Task: estimate the DD-r2SCANH result for Ga4Se3S (Pm, #6).
Answer: calculated band-gap energy 2.50 eV

Task: estimate the DFT (PBEsol) result for Cu2Zn2F7 (C2/m).
Answer: lowest zone-center optical phonon frequency (negative if imaginary) 20.46 cm⁻¹

Q: What does DFT-LDA give for HfVF6 (Fm-3m, #225)?
A: The max. atomic spin moment ms is 2.175 μ_B.

Task: estimate the DFT (r2SCAN) result for Sc5AlGaN7 (R3m, #160) ((0001)-plane biaxial strain: -1.5%).
Answer: cell parameter a 3.076 Å, unit-cell edge length c 53.63 Å, density 4.756 g/cc, average nearest-neighbor distance 2.176 Å, minimum distance from Al to its nearest neighbors 2.102 Å and longest Al–X distance (X = first-shell neighbor) 2.104 Å

Q: What does HSE06+BSE give for BiF3 (P6_3/mmc, #194) (7.5 GPa)?
A: The exciton binding energy (lowest direct state) is 0.787 eV, the lowest bright exciton energy is 6.221 eV, the strong-absorption edge at α = 10 × 10⁴ cm⁻¹ is 5.994 eV, the reflectivity R(λ = 589 nm) is 12.33 % and the index of refraction at 589 nm is 2.082.
In experiments on BiF3 (phase not stated) at ambient pressure, the refractive index is 1.64 (at 10000 nm).

Task: estimate the SevenNet-0 (machine-learned potential) result for Ga7NP3As3 (R3m, #160).
Answer: volume 20.7 Å³/atom

Task: estimate the PET-OMat-S (machine-learned potential) result for WMo3VC5 (Amm2, #38).
Answer: formation energy -0.20 eV/atom

Task: estimate the SevenNet-l3i5 (machine-learned potential) result for Hg5Mg2S7 (R-3m, #166).
Answer: lowest zone-center optical phonon frequency (negative if imaginary) -94.88 cm⁻¹

Task: estimate the MS-B86bl result for chalcopyrite CuAlSe2 (under biaxial strain of +3% in the (100) plane, other dimensions fixed).
Answer: directional harmonic mean hole mass ⟨1/mh*⟩⁻¹ 0.456 m_e, energy difference ΔE with respect to the unstrained lattice 14.97 meV atom⁻¹ and mean in-plane stress (negative in compression) 3.901 GPa

Q: What does DFT (r2SCAN) give for MnCo2In3 (P4/mmm, #123)?
A: The formation energy is 0.13 eV/atom.

Task: estimate the OFR2 result for SnCdTeSe (P4/mmm, #123) (3 GPa).
Answer: density of states within about 0.2 eV of the Fermi energy 0.166 states/eV per atom and ⟨vF⟩ 7.941 10⁵ m/s

Task: estimate the DFT (PBEsol) result for AlTeS (P2_1/c, #14) ([010], [001] shear strain component = +1.5%).
Answer: calculated band-gap energy 0.00 eV

Task: estimate the r2SCAN+SOC result for Nb5W4Co (P4/mmm) (remark: not the ground state; doubtful).
Answer: density of states within about 0.2 eV of the Fermi energy 0.700 states/eV per atom

Task: estimate the hybrid DFT (HSE06) result for Hf2InTe4 (P2/m).
Answer: density of states within about 0.2 eV of the Fermi energy 0.324 states/eV per atom, polycrystalline shear modulus in the Voigt-Reuss-Hill approximation 17.32 GPa, E_Hill 42.58 GPa, isotropic Poisson ratio (VRH) 0.229, speed of sound (longitudinal, polycrystalline) 2.679 km/s and vt (polycrystal) 1.588 km/s

Task: estimate the hybrid DFT (HSE06) result for Na3Ba2SrAsSb2 (Amm2).
Answer: calculated band-gap energy 1.42 eV

Task: estimate the hybrid DFT (HSE06) result for WO3 (P-42_1m, #113) ((110)-plane biaxial strain: +1.5%).
Answer: calculated band-gap energy 2.38 eV
In experiments on WO3 (P21/c), the band gap is 2.6 eV (n-type).

Task: estimate the optB88-vdW result for Cu4Ge (P4/nbm) (remark: doubtful).
Answer: density of states within about 0.2 eV of the Fermi energy 0.243 states/eV per atom

Task: estimate the DFT (r2SCAN) result for Cs5AuO2Te (P4/mmm, #123) (ε_[001] = -1.5%, uniaxial).
Answer: median optical excitation energy 6.080 eV, energy difference ΔE with respect to the unstrained lattice 1.123 meV atom⁻¹ and uniaxial stress σ (positive in tension) -0.599 GPa

Task: estimate the hybrid DFT (HSE06) result for Rh2SiAs (Pmc2_1, #26).
Answer: calculated band-gap energy 0.00 eV

Task: estimate the PET-OMat-S (machine-learned potential) result for PdAuCu2In8 (I4/mmm, #139).
Answer: formation energy -0.18 eV/atom

Task: estimate the N12-SX result for CN2OSe2 (P212121).
Answer: calculated band-gap energy 1.83 eV

Q: What does HSE06+D3(BJ) give for C7H9NO2S (P1, #1) (2 GPa)?
A: The calculated minimum direct band gap is 4.925 eV.

Q: What does DFT (r2SCAN) give for CsYbF3 (Pm-3m, #221)?
A: The volume is 17.3 Å³/atom.

Task: estimate the DFT (r2SCAN) result for CrNbF6 (P4/mmm, #123) (FM).
Answer: formation energy -3.00 eV/atom

Q: What does MS1 give for TiNbCo5Ni (Pmm2, #25) (at the lattice parameters of TiNbCo5Al)?
A: The spin polarization near the Fermi level is -79.87 % and the max. atomic spin moment ms is 1.569 μ_B.

Task: estimate the DFT (PBEsol) result for LaZnIn (P6_3mc, #186).
Answer: density of states within about 0.2 eV of the Fermi energy 0.177 states/eV per atom

Task: estimate the hybrid DFT (HSE06) result for Nb3Ru4In (R-3m) (+0.75% biaxial strain in the (0001) plane).
Answer: volume 15.7 Å³/atom

Q: What does ωB97X give for C10H7N3 (P-1, #2)?
A: The calculated minimum direct band gap is 8.191 eV.

Task: estimate the DFT (r2SCAN) result for Pt7In3 (C2/m) (-1.6% uniaxial strain along [010]).
Answer: cell parameter a 14.70 Å, lattice parameter b 4.016 Å, unit-cell edge length c 5.752 Å, density 17.20 g/cc, average nearest-neighbor distance 2.792 Å and minimum distance from In to its nearest neighbors 2.770 Å

Task: estimate the rVV10 result for C10H2I2O2S2 (P2_1/c, #14) (1.5 GPa).
Answer: volume 14.7 Å³/atom
When C10H2I2O2S2 (P21/c) at ambient pressure is measured, the volume is 16.37 Å³/atom (93 K, diffraction).

Q: What does RPA@r2SCAN give for Mg4PtRh (Cmmm)?
A: The formation energy is -0.52 eV/atom.

Q: What does DFT (r2SCAN) give for V5MnSi2 (P-4m2, #115) (ε_[001] = +0.75%, uniaxial)?
A: The average transverse strain is -0.148 %.